Compound	Space group	Case	Functional	Remark	Result	experimental value
YNi3Si2	No. 191	-	r2SCAN meta-GGA	-	theoretical density 6.468 g/cc; mean nearest-neighbour distance 2.436 Å; cell length a 5.158 Å; cell length c 3.579 Å; avg. NN distance at the Ni site (4 neighbors) 2.328 Å	-
Cu2GeS3	Cm	Cm order	r2SCAN meta-GGA	-	formation enthalpy -0.33 eV atom⁻¹	Cu2GeS3 (Cc): formation enthalpy = -214 kJ/mol (by electromotive force measurements)
La3Cu2Ga2	No. 12	-	HSE06 hybrid DFT	-	near-Fermi-level density of states (DOS, window half-width ≈ 0.2 eV) 0.603 states/eV per atom	-
W2Mo2P5As3	No. 8	-	MS1	-	near-Fermi-level density of states (DOS, window half-width ≈ 0.4 eV) 0.198 states/eV per atom	-
BiIn2FeO6	R3	-	PBEsol+SOC	not the ground state	maximum spin magnetic moment on a single atom 3.933 Bohr magnetons; magnitude of the largest atomic orbital magnetic moment 0.025 Bohr magnetons	-
Co6NiGe2Si2	No. 156	-	SCAN	doubtful: it includes the strain energy of another functional's geometry	formation enthalpy -0.25 eV atom⁻¹	-
Li2O (lithium oxide)	No. 62	-	DD-PBE0	-	computed E_gap 8.94 eV	Li2O (Fm-3m): optical gap = 6.6 eV (optical absorption)
AgCuAlInSe4	No. 82	-	HSE06 hybrid DFT	-	cell volume per atom 24.8 A^3/atom	-